Task: estimate the r²SCAN result for CdCo3O4 (P3m1).
Answer: total magnetic moment per atom 1.13 μB/atom

Q: What does PBE+U give for hexagonal Al₂Eu₃GaSi₃ (P6₃/mmc)?
A: The total magnetic moment per atom is 2.39 μB/atom.

Task: estimate the PBE result for orthorhombic As₅MnNb (Pnma).
Answer: total magnetic moment per atom 0.40 μB/atom

Q: What does RPBE give for rhombohedral CoFeIr₂Ti₄ (R3̄m)?
A: The total magnetic moment per atom is 0.29 μB/atom.

Task: estimate the PBEsol result for RhCo4Ag (P-6) (+3% biaxial strain in the (10-10) plane).
Answer: total magnetic moment per atom 1.33 μB/atom

Q: What does PBE give for rhombohedral FePd (R3̄m) (lattice fixed to that of NiFe)?
A: The total magnetic moment per atom is 1.52 μB/atom.
When unstrained Fe0.5Pd0.5 (alloy, Fm-3m) is measured, the saturation moment per atom is 1.604 μB.

Task: estimate the HSE03 result for AgMnO2 (P63/mmc).
Answer: total magnetic moment per atom 1.00 μB/atom

Q: What does LDA give for NbMo2ReS8 (P-6m2)?
A: The total magnetic moment per atom is 0.00 μB/atom.

Task: estimate the PBE result for tetragonal Al₄CoNi₂Pt (I4/mmm) (-0.5% equibiaxial strain in (001)).
Answer: total magnetic moment per atom 0.12 μB/atom

Q: What does PBEsol give for rhombohedral Fe₃NiO₆ (R3) (remark: doubtful)?
A: The total magnetic moment per atom is 0.20 μB/atom.

Task: estimate the LDA result for orthorhombic CrO₄V.
Answer: total magnetic moment per atom 0.50 μB/atom

Task: estimate the PBEsol result for D03 Fe₃Ga (Fm3̄m) (AFM, alternating (110) planes).
Answer: total magnetic moment per atom 0.00 μB/atom

Task: estimate the PBEsol result for beta-AuMn (-1.5% equibiaxial strain in (111)).
Answer: total magnetic moment per atom 0.00 μB/atom

Task: estimate the r²SCAN result for tetragonal FeNi₆Pt (P4/mmm) (sheared by +3.38% between the [100] and [001] axes).
Answer: total magnetic moment per atom 0.96 μB/atom

Task: estimate the PBE+U result for monoclinic F₁₂KNa₃Ni₄ (Pm).
Answer: total magnetic moment per atom 0.00 μB/atom

Q: What does PBEsol give for rhombohedral CoCu₂Pt₂ (R3m) (-1.5% strain applied along the [112̄0] axis)?
A: The total magnetic moment per atom is 0.39 μB/atom.